Calculated properties

vdW-DF-cx run on YbKSiS4 (space group P2_1) finished: total magnetic moment per atom = 0.13 Bohr magnetons per atom
G0W0 from PBE run on zinc-blende BP (space group F-43m), r2SCAN-optimized structure finished: calculated smallest valence-to-conduction band separation at the same k-point = 4.39 eV [observed: BP (F-43m): smallest direct gap = 4.25 eV (film, photo- and electroreflectance)]
r2SCAN+D4 run on cubic TaKO3 (remark: the highest of several) finished: wavenumber of the LO mode at the zone centre = 803 cm⁻¹
PET-OMat (a learned potential that was trained on PBE), at its own relaxed structure and not DFT's run on Li3Al2 (space group R-3m) finished: mean atomic volume = 16.1 Å^3/atom
revPBE run on cubic BaF2 (space group Fm-3m) finished: high-frequency dielectric constant ε∞ = 2.28 [observed: electronic permittivity = 2.15]
revTPSS run on Co2MnGe (space group Fm-3m) finished: spin moment at the Co site = 1.04 μ_B, spin moment at the Mn site = 2.94 μ_B [observed: ordered moment = 0.93 μB (for Co, XMCD), ordered moment = 3.61 μB (for Mn, spin moment, neutron scattering)]
HSE06 run on BaAg2SnS4 (barium silver tin sulfide) (space group I222), r2SCAN-optimized structure finished: calculated band gap = 1.40 eV [observed: band gap = 1.88 eV (orthorhombic, single crystal)]
r2SCAN0 run on X2-Y2SiO5 (space group C2/c) (remark: of the electrons alone, at long wavelengths) finished: refractive index (RI) = 1.75, birefringence = 0.0218 [observed: refractive index = 1.8 (monoclinic C, single crystal)]
r2SCANh run on Fe2BP3O12 (space group P6_3/m), using the r2SCAN+U-optimized structure finished: calculated smallest valence-to-conduction band separation at the same k-point = 3.61 eV
r2SCANh run on VCo3 intermetallic (space group P6_3/mmc) finished: a = 5.110 Å, cell parameter along the c axis = 12.676 Å [observed: a = 5.032, c = 12.27 Å (diffraction)]
PBE0 run on Ta3N5 (tantalum nitride) (space group Cmcm), r2SCAN-optimized structure finished: calculated smallest valence-to-conduction band separation at the same k-point = 3.16 eV
r2SCAN+D3, with HSE06's ε∞ run on cubic spinel Cr2CdO4 finished: static dielectric constant = 9.8
AM05 run on klockmannite CuSe (space group P63/mmc) finished: calculated band gap = 0.00 eV
HSE06 run on Fe2B2O5 (space group P-1), using the r2SCAN+U-optimized structure finished: calculated band gap = 3.53 eV [observed: band gap = 3.6 eV (absorption edge from diffuse reflectance)]
r2SCAN0 run on CdI2-type MgI2 (space group P-3m1) finished: calculated smallest valence-to-conduction band separation at the same k-point = 5.96 eV
LAK run on CeNi2Al3 intermetallic (space group P6/mmm) finished: a = 5.343 Å, cell parameter along the c axis = 4.082 Å [observed: a = 5.329, c = 4.052 Å (polycrystal, powder X-ray diffraction)]